Formula  Symmetry  Case  Method  Result  experimental value
Sb₂GaP₂As  I4̄m2  -  PBEsol  formation energy 0.2 eV/atom  -
ordered Mg₀.₇₅Cd₀.₂₅Ag  Im3̄m  -  PBEsol  density 7.198 g/cm³; mean distance to the nearest neighbour 2.848 Å; lattice constant a 6.578 Å; mean distance from Mg to its 8 nearest neighbours 2.848 Å; mean distance from Cd to its 8 nearest neighbours 2.848 Å  -
rocksalt titanium(IV) carbide  Fm3̄m  +0.8% biaxial strain in the (110) plane  r²SCAN  density of states within about 0.2 eV of the Fermi level 0.131 states/eV per atom; Drude plasma energy (mean over directions) 3.815 eV; resistivity times mean free path, ρλ (mean over directions) 23.24 10⁻¹⁶ Ω m²; energy relative to the unstrained cell 2.261 meV/atom; mean in-plane stress, positive in tension 4.440 GPa  -
CsCl-type CoGa  -  -  PBEsol  density 9.330 g/cm³; mean distance to the nearest neighbour 2.459 Å; lattice constant a 2.840 Å; mean distance from the Co site to its 8 nearest neighbours 2.459 Å  a = 2.882 Å (CsCl type)
Ag₃Pd  Pm3̄m  -  PET-OMAD-S (machine-learned potential)  volume 16 Å³/atom  -
ordered Sc₀.₅Al₀.₅N  P3m1  -  LDA  volume 12 Å³/atom  -
InBPSb  R3m  +1.5% biaxial strain in the (0001) plane  PBEsol  elastic constant C13 32.62 GPa; elastic constant C33 173.9 GPa; elastic constant C44 37.21 GPa; energy relative to the unstrained cell 4.601 meV/atom; mean in-plane stress, positive in tension 2.374 GPa; Poisson's ratio (Hill average) 0.235  -
bcc vanadium metal  -  -1% biaxial strain in the (001) plane  PBE  density of states within about 0.2 eV of the Fermi level 1.780 states/eV per atom; mean Fermi velocity 3.916 10⁵ m/s; Drude plasma energy (mean over directions) 8.117 eV; Drude plasma energy (in the basal plane) 8.159 eV; Drude plasma energy (along c) 8.033 eV; resistivity times mean free path, ρλ (mean over directions) 3.467 10⁻¹⁶ Ω m²  unstrained V (Im-3m): plasma energy = 4.9 eV (295 K, Drude fit), plasma energy = 5.29 eV (from infrared Drude fit, optical), plasma energy = 5.2 eV